DFT results

According to BLYP, Mn2P (I4/mcm) has a ΔEf of -0.05 eV atom⁻¹.

According to TM, 4H-silver (-1.2% [112̄0] uniaxial strain) has a mean atomic volume of 16.7 Å^3/atom. Experimentally, unstrained Ag (P63/mmc) has a volume of 18.04 Å³/atom (diffraction).

According to optB86b-vdW+SOC, AlCoIrNb (F4̄3m, No. 216) has a density of electronic states g(E) within roughly 0.2 eV on either side of the Fermi level of 0.322 states/eV per atom, a maximum spin magnetic moment on a single atom of 1.485 Bohr magnetons and a largest absolute orbital contribution to an atom's magnetic moment of 0.027 Bohr magnetons.

According to PBEsol, SnPb₂MgS₄ (P2/m, No. 10) has a lowest zone-center optical phonon frequency (negative if imaginary) of 43.35 1/cm.